Calculations on YAg3(CN)6 (space group R-3m) with r2SCAN meta-GGA yield an atomic volume of 25.2 Å³/atom.
With G0W0 from r2SCAN (with r2SCAN's spin-orbit coupling added), we obtain for PbIrRbH6 (space group P3m1) a theoretical Eg^dir (G0W0+SOC) of 3.40 eV and a smallest vertical gap minus band gap by single-shot GW including spin-orbit effects of 0.23 eV.
Calculations on Ca3AsH3 (space group Pm-3m) with r2SCAN with independent particles and r2SCAN's gap, where absorption reaches 1 per μm (remark: by direct transitions alone, 0.50 eV above the indirect gap) yield an optical absorption edge taken at α = 1 μm⁻¹ of 3.24 eV.
Calculations on W4RbS8 (space group P-6m2) with r2SCAN+rVV10, from the Fermi surface yield an average plasma frequency of 1.86 eV.
With DFT (PBE), we obtain for PdSr2 (space group I4/mmm) a formation energy of -0.40 eV atom⁻¹.
With r2SCAN+rVV10, from the Fermi surface, we obtain for Bi6NiCl (space group C2/m) an average plasma frequency of 2.43 eV.
With PBEsol, from the optical spectrum, we obtain for ZnPt5Mg4Ge5 (space group I-4) (wavelength: 633, thickness: 10) a conduction-electron plasma energy of 6.07 eV.
Calculations on Sc2Ti2NbC2N3 (space group R-3m) with linear response in PBEsol yield an electron-phonon coupling constant λ of 0.47.
Calculations on PtNa2H2 (space group I4/mmm) with DFT (PBEsol) yield a magnetic moment per atom of 0.00 μB/atom.
Calculations on KSbBF7 (space group R3m) with r2SCAN+rVV10 yield a formation energy of -2.86 eV atom⁻¹.
Calculations on AuC4N3 (space group P2_1/m) with r2SCAN+D4 yield a magnetic moment per atom of 0.00 μB/atom.
Calculations on BaSbO3 (space group R-3) with HSE06 hybrid DFT yield a theoretical minimum direct energy gap of 2.72 eV. Experimentally, BaSbO3 (breathing-distorted cubic perovskite, Fm-3m) has a smallest direct gap of 2.54 eV (powder, 300 K, diffuse reflectance spectroscopy).